compound, space group, method, remark, elastic constant C33 [GPa], elastic constant C44 [GPa], elastic constant C66 [GPa], expt.
rock-salt EuTe, -, BLYP, -, 71.1, 16.1, 16.1, "C44 = 16.3 GPa (single crystal, 77.6 K, ultrasonic velocities)"
C54 TiSi2, Fddd, optB88-vdW, -, 376, 70.8, 106, -
calcite-type MgCO3, -, revPBE+D3, -, 145, 55.0, 89.2, "C33 = 153.7 GPa (Brillouin spectroscopy), C44 = 54.8 GPa (magnesite, 298 K), C66 = 93 GPa (Brillouin scattering)"
perovskite NdScO3, -, optB86b-vdW, -, 281, 86.5, 103, -
rutile-type NiF2, -, rev-vdW-DF2, -, 207, 39.3, 93.4, "C33 = 220.8 GPa (300 K, ultrasonic pulse superposition), C44 = 46.5 GPa (300 K, ultrasonic pulse superposition), C66 = 99.4 GPa (300 K, ultrasonic pulse superposition)"
rhombohedral Cr2O3, R-3c, MS2, -, 353, 157, 107, "C33 = 362 GPa (single crystal), C44 = 159 GPa (eskolaite, 298 K)"
alpha-NiS, P63/mmc, PBE+D3, D3 may have made this false, 218, 10.9, 23.2, -
β′-MgAg, -, rVV10, -, 83.0, 45.7, 45.7, "C44 = 47.55 GPa (single crystal, 300 K, ultrasonic pulse-echo)"
Ti3AlC2, P63/mmc, BEEF-vdW, -, 297, 121, 139, -
V, Im-3m, OFR2, -, 279, 19.5, 19.5, "C44 = 44.18 GPa (cubic, single crystal, 150 K)"
cubic Y2O3, -, vdW-DF2, -, 199, 64.3, 64.3, "C44 = 67 GPa (cubic, single crystal, 298 K)"
orthorhombic CaPtO3, Cmcm, MS2, -, 326, 69.0, 89.7, -
rhombohedral CuCrO2, R-3m, HSE06+D3, -, 516, 25.5, 87.2, C33 = 470 GPa (experimental value quoted from Aktas et al.)
Zr2InC MAX phase, P63/mmc, r2SCAN, -, 232, 78.6, 99.2, -
BGO (Bi4Ge3O12), -, PBE, -, 100, 38.3, 38.3, "C44 = 43.6 GPa (single crystal, 298 K)"
chalcopyrite ZnSnAs2, I-42d, r2SCANh, -, 98.8, 48.4, 48.2, -